{"formula": "Co9S4", "sg": "I4/m", "xc": "DFT (r2SCAN)", "largest atomic moment [μB]": 2.00, "magnetisation [T]": 0.00, "size of the spin polarisation at Fermi level [%]": 0.00, "lead of parallel spins over the best other order [meV per magnetic atom]": -50}
{"formula": "CaYMnNbO6", "sg": "Pc", "xc": "DFT (r2SCAN)", "largest atomic moment [μB]": 4.10, "magnetisation [T]": 0.00, "lead of parallel spins over the best other order [meV per magnetic atom]": -11}
{"formula": "Gd4HfN5", "sg": "R-3m", "xc": "DFT (r2SCAN)", "remark": "the magnetic order is undecided", "largest atomic moment [μB]": 6.91, "magnetisation [T]": 0.00, "size of the spin polarisation at Fermi level [%]": 0.00, "lead of parallel spins over the best other order [meV per magnetic atom]": -2}
{"formula": "LiNi2TiSi2O8", "sg": "Pc", "xc": "r2SCAN+U", "largest atomic moment [μB]": 1.72, "magnetisation [T]": 0.00, "lead of parallel spins over the best other order [meV per magnetic atom]": -9.4}
{"formula": "Ca6La6NiGe11", "sg": "P21/m", "xc": "DFT (r2SCAN)", "remark": "the magnetic order is undecided", "largest atomic moment [μB]": 0.08, "magnetisation [T]": 0.01, "size of the spin polarisation at Fermi level [%]": 5}
{"formula": "Ca2RuNbO6", "sg": "P21/c", "xc": "DFT (r2SCAN)", "largest atomic moment [μB]": 0.63, "magnetisation [T]": 0.10, "lead of parallel spins over the best other order [meV per magnetic atom]": 13}
{"formula": "CuTa12Mo11O48", "sg": "Fmmm", "xc": "r2SCAN+U", "remark": "the magnetic order is undecided", "largest atomic moment [μB]": 1.73, "magnetisation [T]": 0.00}
{"formula": "Ti2OsO6", "sg": "P42/mnm", "xc": "DFT (r2SCAN)", "largest atomic moment [μB]": 0.92, "magnetisation [T]": 0.00, "lead of parallel spins over the best other order [meV per magnetic atom]": -31}
{"formula": "CuGa2Si4O12", "sg": "P21", "xc": "r2SCAN+U+rVV10", "remark": "the magnetic order is undecided", "largest atomic moment [μB]": 0.70, "magnetisation [T]": 0.05, "lead of parallel spins over the best other order [meV per magnetic atom]": 0.0}
{"formula": "Pr5Si4", "sg": "P6/mmm", "xc": "DFT (r2SCAN)", "remark": "4f moments left out", "largest atomic moment [μB]": 0.14, "magnetisation [T]": 0.05, "size of the spin polarisation at Fermi level [%]": 6}
{"formula": "Na4IrO5", "sg": "I4", "xc": "DFT (r2SCAN)", "largest atomic moment [μB]": 1.03, "magnetisation [T]": 0.00, "lead of parallel spins over the best other order [meV per magnetic atom]": -25}
{"formula": "CoNi3", "sg": "P63/mmc", "xc": "DFT (r2SCAN)", "largest atomic moment [μB]": 2.08, "magnetisation [T]": 1.15, "size of the spin polarisation at Fermi level [%]": 78, "lead of parallel spins over the best other order [meV per magnetic atom]": 70, "expt.": "CoNi3 (alloy, Fm-3m): saturation moment per atom = 0.9625 μB (magnetic induction); CoNi3 (Fm-3m): ordered moment = 1.9 μB (for Co, neutron diffraction)"}
{"formula": "Sc2ZrGa", "sg": "P-3m1", "xc": "DFT (r2SCAN)", "remark": "the magnetic order is undecided", "largest atomic moment [μB]": 0.44, "magnetisation [T]": 0.12, "size of the spin polarisation at Fermi level [%]": 53, "lead of parallel spins over the best other order [meV per magnetic atom]": 0.0}
{"formula": "VO (vanadium monoxide)", "sg": "Pmmn", "xc": "DFT (r2SCAN)", "largest atomic moment [μB]": 2.05, "magnetisation [T]": 0.00, "lead of parallel spins over the best other order [meV per magnetic atom]": -455}
{"formula": "Li3Ca9Nd3Mg34Zn9", "sg": "R3m", "xc": "DFT (r2SCAN)", "remark": "4f moments left out; the magnetic order is undecided", "largest atomic moment [μB]": 0.09, "size of the spin polarisation at Fermi level [%]": 1}
{"formula": "Ba6La3Cu6Ta3O25", "sg": "Cmmm", "xc": "r2SCAN+U", "largest atomic moment [μB]": 0.61, "magnetisation [T]": 0.00, "size of the spin polarisation at Fermi level [%]": 0.00}
{"formula": "Y2C (diyttrium carbide)", "sg": "R-3m", "xc": "DFT-PBEsol", "largest atomic moment [μB]": 0.04, "magnetisation [T]": 0.07, "size of the spin polarisation at Fermi level [%]": 1}
{"formula": "Mn7Al2Bi6", "sg": "C2/m", "xc": "DFT (r2SCAN)", "largest atomic moment [μB]": 4.03, "magnetisation [T]": 0.91, "size of the spin polarisation at Fermi level [%]": 5, "lead of parallel spins over the best other order [meV per magnetic atom]": 19}
{"formula": "ScNb4Se8", "sg": "P63/mmc", "xc": "r2SCAN+rVV10", "remark": "the magnetic order is undecided", "largest atomic moment [μB]": 0.08, "magnetisation [T]": 0.02, "size of the spin polarisation at Fermi level [%]": 20}
{"formula": "Mg8CdMo15O32", "sg": "Cm", "xc": "r2SCAN+U", "largest atomic moment [μB]": 1.74, "magnetisation [T]": 0.03, "lead of parallel spins over the best other order [meV per magnetic atom]": -187.1}
{"formula": "TaWMnSi6", "sg": "I4mm", "xc": "DFT (r2SCAN)", "remark": "the magnetic order is undecided", "largest atomic moment [μB]": 1.67, "magnetisation [T]": 0.13, "size of the spin polarisation at Fermi level [%]": 8, "lead of parallel spins over the best other order [meV per magnetic atom]": 0.0}
{"formula": "K5Mn2O8(O2)2", "sg": "P-1", "xc": "DFT (r2SCAN)", "largest atomic moment [μB]": 0.74, "magnetisation [T]": 0.00, "lead of parallel spins over the best other order [meV per magnetic atom]": -2}
{"formula": "Mn2Fe2NiBi4", "sg": "C2/m", "xc": "DFT (r2SCAN)", "largest atomic moment [μB]": 3.74, "magnetisation [T]": 0.81, "size of the spin polarisation at Fermi level [%]": 13, "lead of parallel spins over the best other order [meV per magnetic atom]": 14}
{"formula": "Gd2O3", "sg": "Cmce", "xc": "DFT (r2SCAN)", "largest atomic moment [μB]": 6.83, "magnetisation [T]": 0.00, "lead of parallel spins over the best other order [meV per magnetic atom]": -5}
{"formula": "Ca3FeScSi3O12", "sg": "Ia-3", "xc": "r2SCAN+U", "largest atomic moment [μB]": 4.08, "magnetisation [T]": 0.00, "lead of parallel spins over the best other order [meV per magnetic atom]": -4}
{"formula": "Pt2CoAl", "sg": "P4/mmm", "xc": "DFT (r2SCAN)", "largest atomic moment [μB]": 2.05, "magnetisation [T]": 0.00, "size of the spin polarisation at Fermi level [%]": 0.00, "lead of parallel spins over the best other order [meV per magnetic atom]": -161}
{"formula": "Co2N (dicobalt nitride)", "sg": "Pbcn", "xc": "DFT (r2SCAN)", "largest atomic moment [μB]": 1.11, "magnetisation [T]": 0.00, "size of the spin polarisation at Fermi level [%]": 0.00, "lead of parallel spins over the best other order [meV per magnetic atom]": -26}
{"formula": "Cs2Rh3Se4", "sg": "Fmmm", "xc": "DFT (r2SCAN)", "remark": "the magnetic order is undecided", "largest atomic moment [μB]": 0.74, "magnetisation [T]": 0.00, "lead of parallel spins over the best other order [meV per magnetic atom]": 0.0}
{"formula": "Fe2MnGe", "sg": "Cmcm", "xc": "DFT (r2SCAN)", "largest atomic moment [μB]": 3.24, "magnetisation [T]": 1.91, "size of the spin polarisation at Fermi level [%]": 34, "lead of parallel spins over the best other order [meV per magnetic atom]": 31, "expt.": "Fe2MnGe (alloy, P63/mmc): saturation moment per atom = 1.375 μB (saturation magnetization)"}
{"formula": "Cr2IrPt", "sg": "Cmcm", "xc": "DFT (r2SCAN)", "largest atomic moment [μB]": 2.74, "magnetisation [T]": 0.00, "size of the spin polarisation at Fermi level [%]": 0.00, "lead of parallel spins over the best other order [meV per magnetic atom]": -381}
{"formula": "Ti2ZnN", "sg": "P-3m1", "xc": "revTPSS", "remark": "the magnetic order is undecided", "largest atomic moment [μB]": 0.11, "magnetisation [T]": 0.06, "size of the spin polarisation at Fermi level [%]": 22}
{"formula": "Ba4Fe3V(SO4)8", "sg": "P-1", "xc": "r2SCAN+U", "remark": "the magnetic order is undecided", "largest atomic moment [μB]": 3.49, "magnetisation [T]": 0.16, "lead of parallel spins over the best other order [meV per magnetic atom]": -1.1}